First-principles data

At the DFT (r2SCAN) level, PuSb (plutonium monoantimonide) in P4/mmm, no. 123 shows a volume of 27.1 Å³/atom. Experimentally, PuSb (Fm-3m) has a volume of 30.15 Å³/atom (diffraction).
At the DFT (r2SCAN) level, LuBr3 (lutetium bromide) in P63/m, no. 176 (remark: doubtful) shows a mean electron effective mass of 1.08 m_e.
According to DFT-PBEsol, NiCu6 in C2/m, no. 12 has a formation energy of 0.00 eV/atom.
At the hybrid DFT (HSE06) level, TaCrAl6 in P4/mmm, no. 123 (remark: doubtful: it includes the strain energy of another functional's geometry) shows a formation energy of -0.24 eV/atom.
According to AM05, MgWCo4Ga2 in P4/mmm has a density of states within about 0.2 eV of the Fermi level of 0.588 states/eV per atom, a spin polarisation near the Fermi level of 51.71 % and a largest spin moment on one atom of 0.538 μB.
According to DFT (r2SCAN), CaMgCu2As2 in P-3m1 (on the lattice of CaMgCu2P2) has a mean distance to the nearest neighbour of 2.488 Å and a mean distance from the As site to its 3 nearest neighbours of 2.309 Å.
At the hybrid DFT (HSE06) level, In2Tl2Al3As7 in R3m, no. 160 (with the lattice vectors of In2Tl2Al3Sb7) shows a calculated band gap of 0.00 eV.
According to hybrid DFT (HSE06), ZnPd2In in Fm-3m, no. 225 has a density of states within about 0.2 eV of the Fermi level of 0.291 states/eV per atom and a mean Fermi velocity of 12.33 10⁵ m/s.